Calculated properties

r2SCAN predicts that orthorhombic Mn₄GaAl₃ [Pmmm] (antiferromagnetic order between adjacent (100) planes) has a density of states within about 0.4 eV of the Fermi level of 0.426 states/eV per atom, a largest spin moment on one atom of 3.314 μB and an energy relative to the ferromagnetic start of -54.27 meV per Mn atom. SevenNet-0 (machine-learned potential) predicts that trigonal PtNi₇Ge₄ [P3̄m1] (remark: without LO-TO splitting) has a top optical phonon of 251 cm⁻¹. PET-OMAD-S (machine-learned potential) gives monoclinic LiZnIn [C2/m] (remark: without LO-TO splitting) a top optical phonon of 335 cm⁻¹. In experiments on UGa3 (Pm-3m), the ordered moment is 0.9 μB (for U, magnetically ordered state). LDA predicts that tetragonal UGa₃ [P4/mmm] (remark: not the ground state) has a density of states within about 0.4 eV of the Fermi level of 1.747 states/eV per atom and a largest spin moment on one atom of 0.938 μB. r2SCAN+D3(BJ) predicts that monoclinic TaTi₂Se₆ [C2/m] (-3.6% (001) biaxial strain, out-of-plane dimension fixed) has a mean distance to the nearest neighbour of 2.531 Å, a shortest distance from Ti to its first shell of neighbours of 2.512 Å and a longest distance from Ti to its first shell of neighbours of 2.561 Å. r2SCAN+SOC predicts that Sc3SnO2 [P63/mmc] (+1.5% shear strain between [0001] and [1-100]) has a density of states within about 0.4 eV of the Fermi level of 0.460 states/eV per atom. PET-OMat-S (machine-learned potential) gives tetragonal YFeC₂ [P4/nmm] (remark: without LO-TO splitting) a top optical phonon of 1083 cm⁻¹. r2SCAN gives tetragonal TiMoCo₃Pt₃ [P4̄m2] ((001)-plane biaxial strain: -0.75%) a density of states within about 0.2 eV of the Fermi level of 0.637 states/eV per atom, a spin polarisation near the Fermi level of -27.27 % and a largest spin moment on one atom of 1.781 μB. PBEsol gives rhombohedral CsNa₂As [R3̄m] a bulk modulus of 13 GPa. HSE06 predicts that trigonal CsCaBiBr₆ [P3̄1c] has an energy of formation of -1.6 eV per atom. Measurements on PbCO3 (Pnma) at ambient pressure find a volume of 13.50 Å³/atom (diffraction). LDA predicts that orthorhombic PbCO₃ (lead carbonate) [Pmmn] (at a pressure of 2 GPa) has a volume of 11 Å³ per atom. MACE-MPA-0 (machine-learned potential) gives orthorhombic WMoC [Pca2₁] a volume of 13 Å³ per atom.